crystal, symmetry, case, theory, result, measured
tetragonal strontium nickel germanide SrNi₂Ge₂(1 0 0), No. 139, film thickness 6.3 Å, GGA-PBE, average nearest-neighbor distance 2.498 Å; geometric slab thickness excluding atomic radii 4.605 Å; minimum nearest-neighbour distance 2.268 Å, -
Chevrel-phase LaMo₆S₈, -, "point defect Laᵢ⁰, supercell of 30 atoms", r²SCAN, maximum change in position of a host atom 0.602 Å, -
rhombohedral Br₆Cs₄Pb, -, -, PET-OMat-S (machine-learned potential), volume 46 Å3/atom, volume 42.84 Å³/atom (diffraction)
ScAlN2, P4/mmm, -, PET-OMAD-S+D3(BJ) (machine-learned potential), compression modulus 223 GPa, -
orthorhombic GeHfO₈Sn₂, No. 71, -, MACE-MPA-0 (machine-learned potential), Hill-averaged shear modulus GH 88.69 GPa; Hill-averaged Young's modulus 228.0 GPa; Γ-point frequency of the computational cell's topmost phonon branch 774.1 1/cm; mixing energy relative to HfSnO₄ and GeSnO₄ in the Cmmm structure 26.41 meV atom⁻¹; Poisson's ratio νH in the Hill approximation 0.285; aggregate compressional wave velocity VP 6.425 km s⁻¹, -
rhombohedral indium gallium oxide InGaO₃, No. 161, -, GGA-PBEsol, volume 11 Å3/atom, InGaO3 (P63/mmc): volume 11.42 Å³/atom (diffraction)
rhombohedral Ru-Ir compound RuIr, No. 166, -, revPBE, calculated band gap 0.0 eV, -
orthorhombic BrCrS, No. 59, "freestanding sheet, 2-layer", DFT-LDA, conduction band minimum below the vacuum level 5.6 eV, -
tetragonal calcium indium nitride Ca₄In₂N, No. 141, -, DFT-LDA, D(E) averaged from about 0.4 eV below to about 0.4 eV above EF 0.310 states/eV per atom, -
CdZn5S3Se3, P3m1, -, MACE-MPA-0 (machine-learned potential), second-order elastic constant C44 19.17 GPa; Poisson's ratio νH in the Hill approximation 0.314, -
2H ε-GaSe, -, "freestanding sheet, 2-layer", GLLB-SC, conduction-band effective mass 0.16 m_0, -
hexagonal silver copper aluminum oxide AgCuAl₂O₄, No. 187, -, GGA-PBE, calculated largest spacing between adjacent energy levels near the Fermi level 1.019 eV; calculated E_gap (HOMO-LUMO) 1.019 eV, -